Calculated properties

Task: estimate the DFT-PBEsol result for In$_{4}$SbN$_{3}$ (Pm$\bar{3}$m, No. 221).
Answer: volume 17.1 Å³ per atom

Q: What does TM give for BiY$_{2}$KO$_{6}$ (R3, No. 146) (external pressure of 8 GPa)?
A: The volume is 14.5 Å³ per atom.

Q: What does PET-MAD-S 1.6 (machine-learned potential) give for VCu$_{3}$S$_{3}$Se (R3m, No. 160) (remark: without LO-TO splitting)?
A: The highest phonon wavenumber at q = 0 (without LO–TO splitting) is 424 cm-1.

Task: estimate the DFT (r2SCAN) result for ordered SrBr$_{1.75}$Cl$_{0.25}$ (P$\bar{4}$3m, No. 215).
Answer: volume 33.2 Å³ per atom

Q: What does DFT-PBEsol give for BeKSb (P$\bar{6}$m2, No. 187)?
A: The lowest optical-branch frequency at the BZ center (negative for an imaginary mode) is 95.22 cm-1.

Q: What does TASK give for Ga2Hf2O7 (C2/m)?
A: The electron band mass is 0.50 m₀.

Task: estimate the hybrid DFT (HSE06) result for MnCo4Ga3 (R-3m) (-2.4% biaxial strain in the (0001) plane).
Answer: calculated VBM–CBM gap 0.00 eV

Task: estimate the PET-MAD-S 1.6 (machine-learned potential) result for ordered AlP$_{0.5}$As$_{0.5}$ (P3m1, No. 156) (external pressure of 0.5 GPa).
Answer: average lattice thermal conductivity at 300 K 65.06 W/mK, in-plane (⊥ c) lattice thermal conductivity at 300 K 72.05 W/mK, c-axis lattice thermal conductivity at 300 K 51.07 W/mK and average lattice thermal conductivity of the isotopically pure crystal at 300 K 65.06 W/mK

Task: estimate the BEEF-vdW result for Ni$_{4}$Mn$_{4}$Fe (I4/mmm, No. 139) (remark: not the ground state; doubtful).
Answer: D(E) averaged from about 0.4 eV below to about 0.4 eV above E$_{F}$ 1.249 states/eV per atom, spin polarization near the Fermi level 8.29 % and largest atomic spin magnetic moment 2.130 μB

Q: What does PET-OMAD-S (machine-learned potential) give for alpha-quartz SiO$_{2}$ (P3$_{2}$21, No. 154) (shear strain of +2.25% between the [1$\bar{1}$00] and [0001] directions) (remark: without LO-TO splitting)?
A: The highest phonon wavenumber at q = 0 (without LO–TO splitting) is 1131 cm-1.
As measured, unstrained SiO2 (P3221) has a highest zone-centre phonon of 1157 cm⁻¹ (1.5 K, infrared reflectivity fit).

Task: estimate the hybrid DFT (HSE06) result for IrAgNiCo (Pmm2, No. 25) (-0.5% uniaxial deformation along [010]).
Answer: volume 14.3 Å³ per atom

Q: What does rigid-ion Morse (force field) give for Li$_{2}$O (Fm$\bar{3}$m, No. 225) (-0.5% uniaxial deformation along [001])?
A: The strain energy is 0.070 meV per atom and the uniaxial stress (+ tensile, − compressive) is -0.542 GPa.

Q: What does SCAN give for TaNbMoRh (P4mm)?
A: The formation energy from the elements is -0.32 eV per atom.

Q: What does GLLB-SC give for ordered Ge$_{0.75}$Si$_{0.25}$ (P$\bar{4}$m2, No. 115) (external pressure of 4 GPa)?
A: The calculated VBM–CBM gap is 0.70 eV.

Q: What does DFT (r2SCAN) give for AlInMgSe$_{4}$ (I$\bar{4}$, No. 82) (ε$_{biax}$ = +1.5% in the (110) plane)?
A: The volume is 28.0 Å³ per atom.

Q: What does TASK give for ordered ZnS$_{0.5}$Se$_{0.5}$ (P3m1, No. 156) (ε$_{biax}$ = -0.5% in the (0001) plane)?
A: The calculated VBM–CBM gap is 3.15 eV.

Q: What does DFT-PBEsol give for Cu$_{2}$Ta (P6/mmm, No. 191)?
A: The Debye temperature from elastic wave velocities is 371.2 K.

Task: estimate the PET-OMat-S (machine-learned potential) result for ZnAg$_{2}$GeTe$_{4}$ (I$\bar{4}$, No. 82).
Answer: lowest optical-branch frequency at the BZ center (negative for an imaginary mode) 26.53 cm-1

Task: estimate the vdW-DF-cx result for RhWTa$_{2}$ (Fm$\bar{3}$m, No. 225) (remark: without LO-TO splitting).
Answer: highest phonon wavenumber at q = 0 (without LO–TO splitting) 191 cm-1

Task: estimate the DFT-PBEsol result for Cs$_{2}$HOCl (P2$_{1}$/m, No. 11) (with the lattice vectors of Rb$_{2}$HOCl) (remark: without LO-TO splitting).
Answer: highest phonon wavenumber at q = 0 (without LO–TO splitting) 3635 cm-1

Task: estimate the hybrid DFT (HSE06) result for TaGaO$_{4}$ (C2/m, No. 12).
Answer: formation energy from the elements -2.54 eV per atom

Task: estimate the DFT (r2SCAN) result for Zr3TaN (Pm-3m) (on the lattice of Ti3TaN).
Answer: D(E) averaged from about 0.2 eV below to about 0.2 eV above E$_{F}$ 0.461 states/eV per atom, polarization-averaged intraband plasma energy 5.853 eV and direction-averaged resistivity scaling figure of merit (ρ$_{0λ}$) 9.394 10⁻¹⁶ Ω m²

Q: What does MACE-MPA-0 (machine-learned potential) give for NbSr$_{2}$O$_{4}$ (I4/mmm, No. 139) (external pressure of 10 GPa)?
A: The lowest optical-branch frequency at the BZ center (negative for an imaginary mode) is 99.54 cm-1.

Q: What does optPBE-vdW give for Pb$_{2}$ZnBeSb$_{2}$As$_{2}$ (P1, No. 1)?
A: The formation energy from the elements is 0.03 eV per atom.